Simulation summary

Measurements on SnO2 (P42/mnm) find a volume of 11.92 Å³/atom (diffraction). At the DFT (PBEsol) level, rutile SnO₂ shows a volume of 12 Å³ per atom.

As measured, WS2 (P63/mmc) has a volume of 17.68 Å³/atom (diffraction). At the PBE+D3(BJ) level, WS₂ (space group P6₃/mmc) shows a volume of 17 Å³ per atom.